Relaxed structures from a DFT study of Ru on Hf's site in HfO2 (P21/c)

They can include metastable forms and reference structures, such as a clean host or a free molecule. Learned potentials proposed many of the starting structures, and made any amorphous part.

A periodic cell (Hf23O48Ru, charge +4), relaxed in DD-RSH-CAM with forces of up to 0.32 eV/Å left:
72
Lattice="5.9776 -5.1817 -5.2301 5.9776 5.1817 -5.2301 3.3847 0 10.4407" pbc="T T T"
O 8.54 0.929 -7.09
Hf 10.136 -0.255 -6.737
Hf 7.359 2.358 -6.333
O 8.984 -1.734 -5.944
O 10.878 1.279 -5.422
O 11.34 -1.264 -5.156
O 6.21 -1.276 -5.132
O 6.248 4.064 -4.978
O 8.111 1.666 -4.461
O 8.027 -3.727 -4.413
Hf 9.845 2.68 -4.224
Hf 9.904 -2.348 -4.119
Ru 6.672 -4.964 -3.677
Hf 6.899 0.2 -3.705
Hf 12.06 0.203 -3.749
O 8.553 -1.01 -3.4
O 5.335 -3.923 -2.86
O 10.479 1.281 -2.79
O 5.346 1.384 -2.705
O 5.857 4.002 -2.57
O 5.738 -1.351 -2.523
O 10.945 -1.35 -2.542
O 7.537 -4.314 -2.058
O 7.663 0.865 -1.867
O 12.786 0.922 -1.892
O 2.498 0.923 -1.739
Hf 9.366 -0.226 -1.561
Hf 14.425 -0.219 -1.577
Hf 4.212 -0.187 -1.51
Hf 6.473 -2.725 -1.1
Hf 6.509 2.344 -1.091
O 8.155 3.514 -0.877
O 8.172 -1.713 -0.808
O 3.03 -1.655 -0.718
O 10.014 1.269 -0.171
O 4.885 1.258 -0.092
O 5.388 -1.279 0.093
O 10.475 -1.257 0.079
O 7.253 -3.536 0.671
O 7.222 1.69 0.731
O 12.323 1.696 0.722
Hf 8.905 -2.364 1.062
Hf 8.934 2.777 1.064
Hf 6.027 0.204 1.513
Hf 11.142 0.214 1.471
O 2.369 -0.899 1.769
O 7.697 -0.916 1.827
O 7.748 4.268 1.813
O 12.819 -0.938 1.873
O 9.549 -3.823 2.524
O 4.417 1.314 2.498
O 9.598 1.325 2.455
O 4.765 -1.327 2.671
O 10.041 -1.308 2.69
O 10.033 3.852 2.766
O 6.762 0.902 3.361
Hf 8.466 -0.173 3.663
Hf 3.396 -0.171 3.752
Hf 5.577 -2.806 4.093
Hf 10.656 -2.724 4.053
Hf 5.601 2.378 4.139
O 7.271 -1.67 4.427
O 7.34 3.466 4.451
O 4.02 1.262 5.11
O 9.168 1.304 5.092
O 9.186 -3.976 5.225
O 4.481 -1.242 5.339
O 6.322 1.694 6.017
Hf 7.958 -2.293 6.266
Hf 7.996 2.766 6.307
Hf 5.121 0.213 6.779
O 6.813 -0.86 7.082

A periodic cell (Hf23O48Ru, charge +3, net moment 3 μB), relaxed in HSE06 with forces of up to 0.13 eV/Å left:
72
Lattice="5.9776 -5.1817 -5.2301 5.9776 5.1817 -5.2301 3.3847 0 10.4407" pbc="T T T"
O 8.499 0.89 -7.029
Hf 10.159 -0.241 -6.739
Hf 7.289 -2.77 -6.352
Hf 7.334 2.374 -6.314
O 9.006 -1.76 -5.973
O 10.838 1.28 -5.369
O 6.223 -1.289 -5.111
O 11.343 -1.256 -5.145
O 6.241 4.027 -5.03
O 8.054 1.756 -4.384
O 8.006 -3.614 -4.337
Hf 9.82 2.719 -4.202
Hf 9.864 -2.356 -4.112
Ru 6.762 -4.96 -3.653
Hf 6.875 0.21 -3.691
Hf 12.035 0.205 -3.719
O 8.572 -0.937 -3.43
O 5.334 -3.883 -2.779
O 10.454 1.302 -2.757
O 5.323 1.386 -2.699
O 5.859 3.957 -2.559
O 10.934 -1.35 -2.526
O 5.764 -1.327 -2.51
O 7.527 -4.361 -1.957
O 7.632 0.848 -1.822
O 2.496 0.892 -1.766
O 12.77 0.897 -1.846
Hf 14.443 -0.227 -1.55
Hf 4.214 -0.189 -1.513
Hf 9.353 -0.225 -1.543
Hf 6.439 -2.748 -1.092
Hf 6.485 2.362 -1.089
O 8.168 3.487 -0.872
O 8.178 -1.753 -0.837
O 3.064 -1.712 -0.784
O 4.866 1.257 -0.086
O 9.995 1.258 -0.143
O 5.387 -1.266 0.104
O 10.47 -1.26 0.097
O 7.223 -3.517 0.712
O 7.2 1.713 0.764
O 12.306 1.702 0.768
Hf 8.9 -2.374 1.075
Hf 8.927 2.787 1.074
Hf 6.022 0.217 1.518
Hf 11.125 0.209 1.504
O 2.407 -0.743 1.666
O 7.704 -0.904 1.812
O 7.746 4.283 1.808
O 12.826 -0.912 1.856
O 9.537 -3.833 2.535
O 4.414 1.321 2.512
O 9.57 1.326 2.477
O 4.772 -1.33 2.677
O 10.043 -1.328 2.714
O 10.044 3.844 2.751
O 6.747 0.87 3.395
Hf 3.387 -0.177 3.747
Hf 8.471 -0.2 3.682
Hf 5.573 -2.815 4.123
Hf 5.596 2.375 4.151
O 7.293 -1.714 4.42
O 7.334 3.45 4.432
O 4.005 1.25 5.122
O 9.151 1.273 5.109
O 9.193 -3.996 5.241
O 4.495 -1.249 5.333
O 6.316 1.715 6.032
Hf 7.988 -2.327 6.298
Hf 8.022 2.798 6.311
Hf 5.134 0.215 6.774
O 6.844 -0.852 7.05

A periodic cell (Hf23O48Ru, charge +3, net moment 1 μB), relaxed in DD-RSH-CAM with forces of up to 0.17 eV/Å left:
72
Lattice="5.9776 -5.1817 -5.2301 5.9776 5.1817 -5.2301 3.3847 0 10.4407" pbc="T T T"
O 8.513 0.914 -7.068
Hf 10.157 -0.226 -6.752
Hf 7.288 -2.737 -6.377
Hf 7.336 2.367 -6.314
O 9.007 -1.724 -5.966
O 10.847 1.294 -5.376
O 6.22 -1.296 -5.109
O 11.345 -1.241 -5.141
O 6.229 4.014 -5.015
O 8.034 -3.603 -4.398
O 8.076 1.697 -4.431
Hf 9.808 2.713 -4.202
Hf 9.896 -2.329 -4.117
Hf 6.883 0.204 -3.698
Hf 12.05 0.215 -3.715
O 8.56 -0.976 -3.399
O 5.362 -3.906 -2.785
O 10.47 1.3 -2.762
O 5.337 1.376 -2.704
O 5.845 3.968 -2.556
O 5.754 -1.337 -2.509
O 10.933 -1.344 -2.523
O 7.554 -4.327 -1.983
O 12.786 0.913 -1.857
O 2.502 0.911 -1.752
O 7.648 0.87 -1.845
Hf 4.21 -0.194 -1.511
Hf 9.35 -0.224 -1.545
Hf 14.445 -0.229 -1.534
Hf 6.442 -2.75 -1.098
Hf 6.496 2.361 -1.091
O 3.043 -1.691 -0.754
O 8.159 -1.725 -0.809
O 8.155 3.506 -0.834
O 4.875 1.271 -0.098
O 10.005 1.263 -0.149
O 5.369 -1.264 0.105
O 10.459 -1.261 0.094
O 7.231 -3.522 0.7
O 12.318 1.691 0.749
O 7.2 1.701 0.754
Hf 8.892 -2.37 1.071
Hf 8.917 2.788 1.079
Hf 6.013 0.214 1.515
Hf 11.128 0.214 1.494
Ru 0.821 0.15 1.597
O 2.328 -0.828 1.738
O 7.687 -0.914 1.832
O 7.742 4.276 1.835
O 12.812 -0.922 1.861
O 9.554 -3.829 2.53
O 4.417 1.323 2.499
O 9.575 1.324 2.471
O 4.754 -1.327 2.678
O 10.026 -1.315 2.707
O 10.035 3.849 2.763
O 6.746 0.88 3.382
Hf 3.378 -0.18 3.746
Hf 8.457 -0.193 3.683
Hf 5.577 -2.81 4.123
Hf 5.595 2.374 4.152
O 7.284 -1.699 4.441
O 7.32 3.459 4.45
O 4.011 1.25 5.113
O 9.151 1.274 5.103
O 9.207 -3.992 5.235
O 4.485 -1.249 5.344
O 6.321 1.701 6.023
Hf 7.994 -2.343 6.301
Hf 8.015 2.795 6.315
Hf 5.136 0.208 6.78
O 6.834 -0.871 7.073

A periodic cell (Hf23O48Ru, charge +3, net moment 3 μB), relaxed in DD-RSH-CAM with forces of up to 0.19 eV/Å left:
72
Lattice="5.9776 -5.1817 -5.2301 5.9776 5.1817 -5.2301 3.3847 0 10.4407" pbc="T T T"
O 8.506 0.903 -7.046
Hf 10.152 -0.237 -6.743
Hf 7.289 -2.765 -6.361
Hf 7.335 2.38 -6.311
O 8.994 -1.748 -5.953
O 10.856 1.276 -5.371
O 6.217 -1.297 -5.107
O 11.336 -1.255 -5.14
O 6.226 4.028 -5.021
O 8.074 1.733 -4.406
O 7.985 -3.59 -4.314
Hf 9.837 2.695 -4.215
Hf 9.872 -2.347 -4.109
Hf 6.884 0.208 -3.693
Hf 12.05 0.2 -3.716
Ru 6.747 -4.948 -3.646
O 8.57 -0.952 -3.411
O 5.325 -3.88 -2.77
O 10.474 1.293 -2.761
O 5.335 1.388 -2.702
O 5.849 3.982 -2.556
O 5.761 -1.325 -2.507
O 10.929 -1.346 -2.521
O 7.528 -4.36 -1.982
O 12.783 0.905 -1.858
O 2.504 0.904 -1.773
O 7.642 0.864 -1.839
Hf 4.216 -0.193 -1.514
Hf 9.348 -0.224 -1.541
Hf 14.444 -0.232 -1.548
Hf 6.447 -2.75 -1.099
Hf 6.487 2.364 -1.092
O 8.162 3.499 -0.864
O 3.062 -1.702 -0.765
O 8.17 -1.74 -0.82
O 4.87 1.262 -0.087
O 10.007 1.261 -0.148
O 5.388 -1.275 0.102
O 10.461 -1.263 0.101
O 7.236 -3.535 0.694
O 7.206 1.7 0.746
O 12.313 1.692 0.752
Hf 8.895 -2.375 1.072
Hf 8.925 2.782 1.074
Hf 6.022 0.212 1.516
Hf 11.126 0.21 1.503
O 2.379 -0.748 1.651
O 7.693 -0.919 1.829
O 7.743 4.267 1.823
O 12.815 -0.922 1.867
O 9.548 -3.836 2.532
O 4.419 1.32 2.508
O 9.578 1.325 2.475
O 4.747 -1.33 2.673
O 10.028 -1.324 2.715
O 10.038 3.846 2.752
O 6.748 0.88 3.379
Hf 8.463 -0.196 3.684
Hf 3.386 -0.175 3.754
Hf 5.579 -2.816 4.122
Hf 5.599 2.377 4.152
O 7.285 -1.702 4.436
O 7.325 3.458 4.444
O 4.013 1.249 5.117
O 9.16 1.274 5.108
O 9.199 -4.004 5.244
O 4.485 -1.249 5.336
O 6.325 1.704 6.019
Hf 7.987 -2.332 6.301
Hf 8.018 2.8 6.312
Hf 5.142 0.213 6.776
O 6.838 -0.865 7.067
